First-principles data

compound & space group & case & theory & cell volume per atom [Å³/atom] & experiment \\
\hline
hexagonal LaCl$_3$ & - & - & r2SCAN & 26.9 & - \\
V$_2$CSi & #166 & - & PBE & 11.6 & - \\
ordered Hg$_{0.5}$Zn$_{0.5}$Se & #3 & - & PBEsol & 22.6 & - \\
Ga$_2$AlN$_3$ & #156 & at 12 GPa & PET-OMat-S (machine-learned potential) & 10.7 & - \\
ZrHf7Si8 & Pmmm & - & r2SCAN & 17.6 & - \\
BiTiO3 & R-3c & - & PBEsol & 11.9 & - \\
Al2Cu & I4/mmm & +1% uniaxial strain along [100] & EAM (force field) & 13.5 & unstrained Al2Cu (I4/mcm): volume 14.96 Å³/atom (diffraction) \\
AlN & - & - & PBEsol & 10.5 & volume 10.43 Å³/atom (diffraction) \\
YScGaN3 & P3m1 & - & PET-OMAD-S+D3(BJ) (machine-learned potential) & 11.3 & - \\
Na$_5$FBr$_4$ & #139 & - & PBE & 27.0 & - \\
HfZrNb$_2$O$_8$ & #115 & +1.5% biaxial strain in the (001) plane & PBE & 11.3 & - \\
HfWO$_4$ & #123 & - & SevenNet-l3i5 (machine-learned potential) & 11.0 & - \\
ordered Sn$_{0.5}$Ge$_{0.5}$ & #186 & - & PBEsol & 28.4 & - \\
GaAlO$_3$ & #148 & -3% uniaxial strain along [11-20] & PBE & 9.3 & - \\
Zn2SnGeO6 & R3 & -1.6% biaxial strain in the (0001) plane & PBEsol & 10.3 & - \\
ordered Ga$_{0.75}$Al$_{0.25}$Sb & #8 & +1.2% biaxial strain in the (001) plane & PBEsol+D3(BJ) & 28.7 & - \\
CdMn$_2$ZnTe$_4$ & #160 & -0.8% uniaxial strain along [11-20] & PBE & 32.4 & - \\
Si$_3$As$_3$N & #176 & +1.5% biaxial strain in the (0001) plane & r2SCAN & 20.7 & - \\
Cs$_2$SnCdI$_6$ & #83 & +0.75% biaxial strain in the (100) plane & SevenNet-0 (machine-learned potential) & 46.8 & - \\
TiPdSi$_2$ & #26 & - & PBE & 14.9 & - \\
lithium niobate-type ZnGeO$_3$ & - & -1% biaxial strain in the (0001) plane & rigid-ion Morse (force field) & 9.3 & - \\
SrTiN$_2$ & #129 & - & PBEsol & 14.2 & - \\
TiCoAl2 & R-3m & - & PBE & 14.6 & - \\
GeSi$_2$N$_4$ & #6 & - & GFN1-xTB (tight binding) & 11.8 & - \\